Calculated properties

cubic CeO2 by HISS → calculated minimum direct band gap 4.452 eV; vs measured: smallest direct gap 3.37 eV (fluorite, powder, diffuse reflectance)
CdI2-type TiTe2, Zr substitutional on Ti, on 1 of 9 sublattice sites by r²SCAN+D3(BJ)-ATM → electronic DOS in a window of about ±0.4 eV centered on the Fermi energy 0.445 states/eV per atom
BaYF5 (P4/mmm) by HSE06 hybrid DFT → calculated largest gap near EF 8.803 eV, calculated HOMO-LUMO gap 8.803 eV
Ta3W2Ru (P4/mmm), (110) surface plane, 4.5 Å thick by r2SCAN meta-GGA → avg. NN distance rNN 2.616 Å, extent of the slab's atomic coordinates along the surface normal 2.224 Å, shortest interatomic distance d_min 2.568 Å
Ga2AlNAs2 (Cm), (010) surface plane, 5.6 Å thick by GGA-PBEsol → specific surface energy 0.77 J m⁻²
Ti4Ir7Ge6 (Im-3m), neutral Ge-on-Ti antisite defect, 34-atom host supercell, chemical potentials taken from the elemental phases by DFT-LDA (remark: doubtful: it includes the strain energy of another functional's geometry) → energy of formation 2.73 eV
CdHgZn3Se5 (Imm2), (100) surface plane, 4.1 Å thick by GGA-PBEsol → avg. NN distance rNN 2.413 Å, extent of the slab's atomic coordinates along the surface normal 2.628 Å, shortest interatomic distance d_min 2.362 Å
KRhSe2 (P-3m1), (10-10) surface plane, 13.2 Å thick by HSE06 hybrid DFT → avg. NN distance rNN 2.630 Å, extent of the slab's atomic coordinates along the surface normal 11.47 Å, shortest interatomic distance d_min 2.360 Å
cubic CaSiO3 perovskite by HSE06 hybrid DFT → longitudinal sound speed in the polycrystalline material 10.52 km s⁻¹, polycrystalline shear wave velocity 6.322 km s⁻¹, Debye temperature from elastic wave velocities 998.0 K; vs measured: CaSiO3 (wollastonite, P-1): longitudinal speed of sound 7.48 km/s, transverse speed of sound 4.26 km/s, Debye temperature 594 K (from elastic constants)
YScAg4 (Cmmm), neutral Sc-on-Ag antisite (next to 5 Ag, 3 Sc and 2 Y), 36-atom cell, from the pure elements by SG4 (remark: doubtful: it includes the strain energy of another functional's geometry) → energy of formation 1.06 eV
CeTiGe (P4/nmm) by PBEsol+SOC → electronic DOS in a window of about ±0.2 eV centered on the Fermi energy 2.580 states/eV per atom, highest spin moment of any atom 0.214 μ_B, maximum absolute site-resolved orbital moment m_orb 0.137 μ_B
WPt2 (Cmcm) by GGA-PBEsol → electronic DOS in a window of about ±0.2 eV centered on the Fermi energy 0.421 states/eV per atom